Simulation summary

When Sc replacing In (Sc_In) in InGaAlP3 in #156 (1 in every 4 substituted) is calculated with B3LYP, the computed width of the largest electronic gap close to E_F is 2.705 eV and the computed energy separation between the highest filled and lowest empty states is 2.705 eV.
When Cs2MnTe2 in #15 is calculated with HSEsol, the computed width of the largest electronic gap close to E_F is 2.912 eV, the computed energy separation between the highest filled and lowest empty states is 2.912 eV and the maximum atom-resolved spin moment is 4.418 μB.
When Cl replacing S (Cl_S) in K2As2SnS6 in #147 (with 5.56% chlorine) is calculated with PBE+D3, the computed width of the largest electronic gap close to E_F is 0.731 eV and the computed energy separation between the highest filled and lowest empty states is 0.000 eV. In the lab, undoped K2As2SnS6 (P-3) shows a band gap of 1.89 eV (powder, diffuse reflectance).
When ordered In0.5Ga0.5AlSe3 in #1 is calculated with r²SCAN, the computed width of the largest electronic gap close to E_F is 1.266 eV and the computed energy separation between the highest filled and lowest empty states is 1.266 eV.
We ran BLYP on BaAlBO3F2 in #190 and found that its computed width of the largest electronic gap close to E_F is 6.659 eV and its computed energy separation between the highest filled and lowest empty states is 6.659 eV. In experiments on it, the optical gap is 7.52 eV (UV absorption edge).
When Cd3Ga2SnO8 in #8 is calculated with GGA-PBE, the computed width of the largest electronic gap close to E_F is 0.641 eV and the computed energy separation between the highest filled and lowest empty states is 0.641 eV.
When a neutral Zn-site vacancy (V_Zn) (site 2 of 4) in ordered Mg0.2Zn0.8O in #160 (30-atom host supercell) is calculated with rSCAN, the computed width of the largest electronic gap close to E_F is 1.482 eV and the computed energy separation between the highest filled and lowest empty states is 0.000 eV. Experimentally, Mg0.2Zn0.8O (alloy, wurtzite, P63mc) has an optical gap of 3.75 eV (film, 300 K, nominal composition, Mg fraction 0.1725 by EDX, Tauc plot of absorption).
When a neutral Sn-on-Si antisite in SnSiO4 in Cmmm (24-atom cell) is calculated with HSEsol, the computed width of the largest electronic gap close to E_F is 4.156 eV and the computed energy separation between the highest filled and lowest empty states is 4.156 eV.
We ran r2SCAN+D3(BJ) on SrCaTi2O6 in I-42m and found that its computed width of the largest electronic gap close to E_F is 2.639 eV and its computed energy separation between the highest filled and lowest empty states is 2.639 eV.
We ran r2SCAN0 on a neutral Se-site vacancy (V_Se) (site 2 of 4) in ordered W0.75Mo0.25Se2 in #44 (24-atom host supercell) and found that its computed width of the largest electronic gap close to E_F is 1.852 eV and its computed energy separation between the highest filled and lowest empty states is 1.852 eV.
We ran GGA-PBEsol on Bi replacing Se (Bi_Se) in a sheet of gallium monoselenide (GaSe) (1 in every 18 substituted) and found that its computed width of the largest electronic gap close to E_F is 1.506 eV and its computed energy separation between the highest filled and lowest empty states is 0.000 eV.
We ran GGA-PBE on β-trisilicon tetranitride and found that its computed width of the largest electronic gap close to E_F is 4.341 eV and its computed energy separation between the highest filled and lowest empty states is 4.341 eV. As measured, Si3N4 (amorphous) has a band gap of 5.0 eV (298 K).
When a neutral Si antisite on the Ti site (Si_Ti) in TiSiC2 in #160 (-1% biaxial strain in the (0001) plane of the ordered structure, 64-atom supercell) is calculated with HSE, the computed width of the largest electronic gap close to E_F is 2.192 eV and the computed energy separation between the highest filled and lowest empty states is 2.192 eV.
When N replacing O (N_O) (site 1 of 2) in SiCO4 in #20 (with 6.25% nitrogen) is calculated with HSE06@PBE, the computed width of the largest electronic gap close to E_F is 4.628 eV, the computed energy separation between the highest filled and lowest empty states is 3.044 eV, the net spin magnetisation per cell is 1 μB and the maximum atom-resolved spin moment is 0.294 μB.
When Hf replacing Sn (Hf_Sn) in 1T-stannic sulfide (biaxial ε_∥ = -2.4% on (0001), doping level 1/9) is calculated with HSEsol, the computed width of the largest electronic gap close to E_F is 2.007 eV and the computed energy separation between the highest filled and lowest empty states is 2.007 eV. Experimentally, undoped SnS2 (berndtite, P-3m1) has a band gap of 2.1 eV.
When Au substituting for Mg in beta-MgCl2 in P-3m1 (1 in 9) is calculated with r2SCAN+rVV10, the computed width of the largest electronic gap close to E_F is 2.880 eV and the computed energy separation between the highest filled and lowest empty states is 0.533 eV. In experiments on undoped MgCl2 (R-3m), the band gap is 9.2 eV.
When a neutral H-site vacancy (V_H) in HAlO2 in #36 (32-atom host supercell) is calculated with HSEsol, the computed width of the largest electronic gap close to E_F is 5.206 eV, the computed energy separation between the highest filled and lowest empty states is 1.622 eV, the net spin magnetisation per cell is 1 μB and the maximum atom-resolved spin moment is 0.670 μB.
When GaAl2N3 in #36 is calculated with LDA, the computed width of the largest electronic gap close to E_F is 3.458 eV and the computed energy separation between the highest filled and lowest empty states is 3.458 eV. Experimentally, GaAl2N3 (alloy, P63mc) has a band gap of 4.87 eV (film, optical transmittance and reflectance).
When P replacing S (P_S) in 2H-tungsten(IV) sulfide (1 in every 16 substituted) is calculated with rev-vdW-DF2, the computed width of the largest electronic gap close to E_F is 0.682 eV and the computed energy separation between the highest filled and lowest empty states is 0.000 eV. Experiment gives undoped WS2 (P63/mmc) a band gap of 1.4 eV (bulk, indirect).
We ran r²SCAN on Ga3Nb3N8 in #6 and found that its computed width of the largest electronic gap close to E_F is 1.875 eV and its computed energy separation between the highest filled and lowest empty states is 1.875 eV.
When PdSeS in #14 is calculated with HSE, the computed width of the largest electronic gap close to E_F is 0.430 eV and the computed energy separation between the highest filled and lowest empty states is 0.430 eV. As measured, PdSeS (PdS2 type) has a band gap of 0.65 eV.
When cadmium(II) telluride (CdTe) in #156 is calculated with PBE0@PBE, the computed width of the largest electronic gap close to E_F is 2.327 eV and the computed energy separation between the highest filled and lowest empty states is 2.327 eV. Experimentally, CdTe (zincblende, F-43m) has a band gap of 1.43 eV (298 K).
We ran GGA-PBEsol on Sc substituting for Ca in CaCH2O3Cl in C2/m (1 in 4) and found that its computed width of the largest electronic gap close to E_F is 3.040 eV and its computed energy separation between the highest filled and lowest empty states is 0.230 eV.
We ran GGA-PBE on InGaS2 in Pmn21 (remark: doubtful) and found that its computed width of the largest electronic gap close to E_F is 1.471 eV and its computed energy separation between the highest filled and lowest empty states is 1.471 eV.
We ran HSEsol on Sn replacing Al (Sn_Al) (site 4 of 4) in ordered AlSe0.75S0.25 in #156 (with 6.25% tin) and found that its computed width of the largest electronic gap close to E_F is 1.450 eV and its computed energy separation between the highest filled and lowest empty states is 0.000 eV.
When rhombohedral ferric fluoride in #167 (+1.5% biaxial strain in the (0001) plane) is calculated with LDA, the computed width of the largest electronic gap close to E_F is 1.571 eV and the computed energy separation between the highest filled and lowest empty states is 1.571 eV.
We ran GGA-PBE on a neutral N-site vacancy (V_N) (next to 3 Al and 3 In) in ScInAlN3 in #156 (24-atom host supercell) and found that its computed width of the largest electronic gap close to E_F is 1.035 eV and its computed energy separation between the highest filled and lowest empty states is 0.000 eV.
When a neutral Zr antisite on the Si site (Zr_Si) (site 2 of 2) in ordered Hf0.5Zr0.5SiO4 in #119 (36-atom host supercell) is calculated with HSE06@PBE, the computed width of the largest electronic gap close to E_F is 6.724 eV and the computed energy separation between the highest filled and lowest empty states is 6.724 eV.
We ran HSE03 on a neutral Bi-site vacancy (V_Bi) (site 1 of 2) in ordered Bi2S1.5Te1.5 in #2 (30-atom host supercell) (remark: doubtful) and found that its computed width of the largest electronic gap close to E_F is 0.344 eV. Measurements on undoped Bi2S1.5Te1.5 (alloy, R-3m) find a band gap of 0.2 eV (ARPES at 10-80 K).
When GeSi2N4 in R3m is calculated with HSE06@PBE, the computed width of the largest electronic gap close to E_F is 3.868 eV and the computed energy separation between the highest filled and lowest empty states is 3.868 eV.
We ran PBE0@PBE on a neutral O vacancy (site 3 of 6) in MgZn5O6 in Cm (36-atom cell) and found that its computed width of the largest electronic gap close to E_F is 3.462 eV and its computed energy separation between the highest filled and lowest empty states is 3.462 eV.
When Ba3HfZr2O9 in P2/m is calculated with PBE0@PBE, the computed width of the largest electronic gap close to E_F is 5.848 eV and the computed energy separation between the highest filled and lowest empty states is 5.848 eV.